According to PW91, tetragonal Zr₃BaO₆ [P4/mmm] (remark: doubtful: it includes the strain energy of another functional's geometry) has an enthalpy of formation of -2.95 eV/atom.

At the PBE+D3(BJ) level, orthorhombic AlZnCuAs₂ [Pmmm] shows an enthalpy of formation of 0.21 eV/atom.

At the PBE level, LiGa [Fd-3m] shows an enthalpy of formation of -0.33 eV/atom. In experiments on it, the formation enthalpy is -69 kJ/mol (by direct reaction calorimetry).

According to PET-MAD-S 1.6 (machine-learned potential), hexagonal SnAgSc₂N₄ [P6̄m2] has an enthalpy of formation of -0.70 eV/atom.

According to PET-OMat-S (machine-learned potential), monoclinic TaSiC₂ [Pm] has an enthalpy of formation of 0.06 eV/atom.

At the r2SCAN level, NaBiO3 [C2/m] shows an enthalpy of formation of -1.24 eV/atom.

According to SevenNet-0 (machine-learned potential), orthorhombic Ta₂O₅ [Pbam] has an enthalpy of formation of -2.82 eV/atom. In the lab, Ta2O5 (phase not stated) shows a formation enthalpy of -2047 kJ/mol (298 K).

At the revTPSS level, orthorhombic SnCdSeTe [Ima2] (remark: doubtful: it includes the strain energy of another functional's geometry) shows an enthalpy of formation of -0.32 eV/atom.

According to PW91, orthorhombic Ga₂HgS₄ [Aem2] (remark: doubtful: it includes the strain energy of another functional's geometry) has an enthalpy of formation of -0.54 eV/atom.

According to SevenNet-l3i5+D3(BJ) (machine-learned potential), Cu2ZnSnS3Se [C2] has an enthalpy of formation of -0.48 eV/atom.

According to vdW-DF-cx, Au3Cu5In8 [P-3m1] has an enthalpy of formation of 0.00 eV/atom.

At the PBE level, orthorhombic VWSiN [Pmm2] (remark: doubtful) shows an enthalpy of formation of -0.28 eV/atom.